InScZnO4 (R3m), +3% uniaxial strain along [1-100] | PBEsol | volume 12.7 Å³ per atom
rutile SnO2 (#136), +2% (001) biaxial strain | PBE | lowest optical phonon at the zone centre (negative if imaginary) 123.5 cm⁻¹
cubic BaTiO3, -1.5% (110) biaxial strain | PBE | volume 12.7 Å³ per atom; vs lab value: unstrained BaTiO3 (Pm-3m): volume 12.86 Å³/atom (diffraction)
Hf4AuCuAl6 (#12) | MACE-MPA-0 (machine-learned potential) | volume 17.2 Å³ per atom
ordered Sn0.25Ge0.75O2 (#65) | PBEsol | volume 10.1 Å³ per atom
Na2Hf3Cl8 (#160), +4.5% biaxial strain parallel to (11-20), zero out-of-plane strain | r2SCAN (remark: doubtful) | hole mass (harmonic mean over directions) 2.323 m_e | energy relative to the unstrained cell 19.91 meV/atom
Cd2TeS (P4/mmm) | r2SCAN | volume 24.5 Å³ per atom
AlPS4 (#112) | PET-MAD-S 1.6+D3(BJ) (machine-learned potential) | lowest optical phonon at the zone centre (negative if imaginary) 66.76 cm⁻¹
BiCuSeO (#129), 5 GPa | r2SCAN | lattice constant a 3.875 Å | lattice constant c 8.776 Å | density 9.263 g/cm³ | mean distance to the nearest neighbour 2.391 Å | shortest distance from Bi to its first shell of neighbours 2.309 Å | longest distance from Bi to its first shell of neighbours 2.309 Å; vs lab value: BiCuSeO (P4/nmm) at ambient pressure: density 8.9 g/cm³ (298 K, theoretical density from cell); BiCuSeO (ZrCuSiAs type, P4/nmm) at ambient pressure: a = 3.927, c = 8.929 Å
calcite-type MnCO3 | PBE | shear modulus (Hill average) 41.03 GPa | Young's modulus (Hill average) 107.9 GPa | largest spin moment on one atom 4.194 μB | Poisson's ratio (Hill average) 0.315 | longitudinal speed of sound in a polycrystal 6.464 km/s; vs lab value: ordered moment 5 μB (calcite, for Mn)
LiRhAl2 (#225) | optB88-vdW | formation energy -0.73 eV per atom
ordered Hf0.6Ti0.4Se1.2Te0.8 (#156) | LDA | density of states within about 0.4 eV of the Fermi level 0.307 states/eV per atom
rock-salt CrN (Fm-3m) | PBE (remark: not the ground state) | magnetic moment 1.25 μB per atom
CrMnTe2 (#160) | PBEsol | density of states within about 0.2 eV of the Fermi level 0.494 states/eV per atom | mean Fermi velocity 3.519 10⁵ m/s | largest spin moment on one atom 4.289 μB
La2O2Sb2Se3S, sheet | HSE06 (remark: doubtful: the gap is so narrow that the bands may be crossed or inverted) | theoretical band gap 0.06 eV
wurtzite BeTe | PBE | lowest optical phonon at the zone centre (negative if imaginary) 67.81 cm⁻¹ | mean electronic relative permittivity 7.361; vs lab value: BeTe (F-43m): electronic permittivity 6.9
RhCu2Al6 (C2/m) | r2SCAN | density of states within about 0.2 eV of the Fermi level 0.265 states/eV per atom
CaAgAs (#189), -1.6% (0001) biaxial strain | PBE | lattice constant a 7.139 Å | lattice constant c 4.357 Å | density 5.773 g/cm³ | mean distance to the nearest neighbour 2.817 Å | shortest distance from Ag to its first shell of neighbours 2.732 Å | longest distance from Ag to its first shell of neighbours 3.378 Å; vs lab value: unstrained CaAgAs (hexagonal P-62m): a = 7.204, c = 4.27 Å (powder XRD)
WMo3SeTe7 (P3m1), +1.5% biaxial strain in the (0001) plane, other dimensions held | rev-vdW-DF2 (remark: doubtful: the gap is so narrow that the bands may be inverted) | hole mass (harmonic mean over directions) 1.174 m_e
CuAu-I-type GaAs0.5Sb0.5 | PBEsol+D3(BJ)+SOC (remark: doubtful) | shear modulus (Hill average) 34.65 GPa | Young's modulus (Hill average) 88.00 GPa | elastic constant C11 115.5 GPa | elastic constant C12 28.54 GPa | elastic constant C13 47.21 GPa | elastic constant C33 96.49 GPa
TlAlPAs (#156) | MACE-MPA-0 (machine-learned potential) | formation energy -0.15 eV per atom
ordered RuGe0.5Si0.5 (#4) | PBE | volume 14.0 Å³ per atom
W2MoCrN4 (#156), +2% biaxial strain parallel to (10-10), zero out-of-plane strain | revTPSS (remark: doubtful) | density of states within about 0.2 eV of the Fermi level 0.474 states/eV per atom
ordered Hg0.5Zn0.5SnO2 (#129) | MACE-MPA-0 (machine-learned potential) (remark: doubtful: it includes the strain energy of another functional's geometry) | formation energy -1.05 eV per atom
ordered GaP0.25As0.25Sb0.5 (#1), +2.25% [100] uniaxial strain | PBE | lattice constant a 7.406 Å | lattice constant b 8.380 Å | lattice constant c 8.387 Å | density 4.961 g/cm³ | mean distance to the nearest neighbour 2.506 Å | shortest distance from Ga to its first shell of neighbours 2.415 Å
WPtPd (Imm2) | EAM (force field) | volume 16.1 Å³ per atom
chalcopyrite ZnGeAs2 | r2SCAN | volume 22.5 Å³ per atom; vs lab value: volume 22.40 Å³/atom (diffraction)
Ga5AlP5As (#8), 0.5 GPa | LDA | volume 20.1 Å³ per atom
SnSi5Ge6 (#5) | PBEsol | volume 22.3 Å³ per atom
NbMoSe3Te (#156) | MACE-MPA-0 (machine-learned potential) (remark: doubtful: it includes the strain energy of another functional's geometry) | formation energy -0.62 eV per atom
Sr2Pd2Mg (#15) | PBEsol | formation energy -0.55 eV per atom
SrTiO3 (#99) | PBEsol (remark: doubtful) | hole mass (harmonic mean over directions) 1.150 m_e